Benchmark for Ba2NiUO6 (Fm-3m)

Highest zone-center phonon (calculated without LO-TO splitting)
- calculated, r2SCAN+U: 739 cm⁻¹
- experiment: 743 cm⁻¹ (powder, Raman)

Lattice constant a
- calculated, GGA-PBEsol: 8.251 Å
- experiment: 8.336 Å (experimental value quoted from Galasso)